Calculated properties

B3LYP gives C15 GdPt2 an average volume per atom of 19.8 Å³ per atom. Experiment gives it a volume of 18.54 Å³/atom (diffraction).
B3LYP predicts that spinel zinc gallate (with r2SCAN cell and atomic positions) has a computed minimum direct energy gap of 4.93 eV.
BLYP predicts that CuRb2S4V [No. 70] has an enthalpy of formation of -1.14 eV per atom.
rev-vdW-DF2 predicts that CePO4 [P21/c] has a total magnetic moment per atom of 0.17 μB per atom.
DFT-HSE06 predicts that barium nickel tantalate (Ba3NiTa2O9) [No. 164] has a site-resolved spin magnetic moment of Ni of 1.75 Bohr magnetons.
DFT-r2SCAN gives GaY [No. 63] an average volume per atom of 23.9 Å³ per atom. Experiment gives it a volume of 23.79 Å³/atom (diffraction).
r2SCAN+rVV10 gives Sn3Y5 [No. 193] an enthalpy of formation of -0.90 eV per atom. Measurements on it find a formation enthalpy of -582.4 kJ/mol (calorimetry).
HSE06, corrected for spin-orbit coupling predicts that Na2W2O7 [Cmce] has a computed minimum direct energy gap of 5.38 eV.
vdW-DF-cx predicts that AlC3Ta4 MAX phase has an isotropic shear modulus of 155 GPa, an orientation-averaged Young's modulus of 386 GPa, an isotropic Poisson's ratio of 0.242, a stiffness matrix element C11 of 472 GPa, a stiffness matrix element C12 of 139 GPa and a stiffness matrix element C13 of 149 GPa. Measurements on it find a shear modulus of 132 GPa, a Young's modulus of 324 GPa (β, 413 MAX phase) and a Poisson's ratio of 0.23 (β).
PBE+D3 predicts that L12 Au3Pd has an enthalpy of formation of -0.08 eV per atom. Measurements on Au3Pd (alloy, Fm-3m) find a formation enthalpy of -32 kJ/mol (298 K, direct reaction calorimetry).
r2SCANh predicts that Pt5Se4 [No. 14] has a lattice constant a of 6.603 Å, a cell length b of 4.626 Å, a cell length c of 11.185 Å and a lattice angle β of 101.81 degrees. Experiment gives it a = 6.584, b = 4.602, c = 11.1 Å (single crystal, X-ray diffraction, on the paper's own axes).
r2SCANh predicts that Re4Si7 [No. 8] has a lattice constant a of 23.096 Å, a cell length b of 3.130 Å, a cell length c of 8.268 Å and a lattice angle β of 92.83 degrees.
revPBE predicts that P2S6Sn [No. 146] (remark: it relaxed far from the starting structure) has an average volume per atom of 34.0 Å³ per atom.
vdW-DF2 predicts that Mg2Si [Fm-3m] has a compression modulus of 50 GPa. As measured, it has a bulk modulus of 57 GPa.
DFT-r2SCAN gives dimorphite (tetraarsenic trisulfide) [No. 62] a stiffness matrix element C33 of 8.0 GPa, a stiffness matrix element C44 of 4.5 GPa and a stiffness matrix element C66 of 4.1 GPa.
HSEsol gives PtAs2 [Pa-3] an average volume per atom of 17.4 Å³ per atom. When PtAs2 (Pa-3) is measured, the volume is 17.71 Å³/atom (diffraction).
vdW-DF-cx predicts that CrB-type NbB [Cmcm] has an average volume per atom of 11.3 Å³ per atom. When it is measured, the volume is 11.39 Å³/atom (diffraction).
G0W0@r2SCAN, plus r2SCAN's shift by spin-orbit coupling gives Cd4I3P2 [No. 61] (geometry: r2SCAN-rVV10) a computed band gap of 2.49 eV.
r2SCAN+rVV10 gives Heusler Ni2NbGa [Fm-3m] a cohesive energy E_coh of 5.27 eV per atom.
DFT-r2SCAN predicts that phosphorus pentaselenide (P2Se5) [No. 14] has an average volume per atom of 29.1 Å³ per atom. Measurements on P2Se5 (P21/c) find a volume of 26.97 Å³/atom (295 K, diffraction).
HISS gives chalcopyrite CuGaSe2 [I-42d] (on the r2SCAN structure) a computed minimum direct energy gap of 1.82 eV. Experimentally, it has a band gap of 1.7 eV (chalcopyrite).
DFT-r2SCAN predicts that Ir3La [No. 166] has a cohesive energy E_coh of 6.89 eV per atom.
DFT-r2SCAN predicts that Mn5Si3-type Si3Zr5 has an average volume per atom of 19.3 Å³ per atom. In experiments on it, the volume is 18.71 Å³/atom (diffraction).
DFT-HSE06 gives CsCl-type RuZr an average volume per atom of 17.1 Å³ per atom. In the lab, RuZr (Pm-3m) shows a volume of 17.21 Å³/atom (diffraction).
r2SCAN0 predicts that columbite-type nickel niobate has a total magnetic moment per atom of 0.22 μB per atom.
r2SCANh gives vacancy-ordered double perovskite rubidium hexabromotellurate [No. 225] (geometry: r2SCAN-rVV10) a computed band gap of 2.48 eV. When it is measured, the optical gap is 2.07 eV (powder, UV-visible absorption edge).
RPBE predicts that magnesium indium sulfide (MgIn2S4) [No. 74] has a lattice constant a of 7.797 Å, a cell length b of 7.733 Å and a cell length c of 10.929 Å.
RPBE predicts that Pb2O3 [P21/c] has an average volume per atom of 17.1 Å³ per atom. Experiment gives it a volume of 15.28 Å³/atom (diffraction).
r2SCAN+rVV10 gives orthorhombic GeS [Pnma] an enthalpy of formation of -0.28 eV per atom. In experiments on it, the formation enthalpy is -69 kJ/mol (298 K).
RPBE gives vysotskite (palladium sulfide) [No. 84] an average volume per atom of 18.2 Å³ per atom. Experimentally, PdS (P42/m) has a volume of 17.08 Å³/atom (diffraction).
r2SCANh predicts that rutile-type nickel(II) fluoride has a compression modulus of 129 GPa. In the lab, NiF2 (P42/mnm) shows a bulk modulus of 120.71 GPa (rutile, 300 K, adiabatic, Hill average from single-crystal elastic constants, ultrasonic pulse).
HSE06+D3 predicts that Nd10OSe14 [No. 142] has a lattice constant a of 15.424 Å and a cell length c of 20.401 Å. Experimentally, it has a = 15.598, c = 20.629 Å (293 K, diffraction).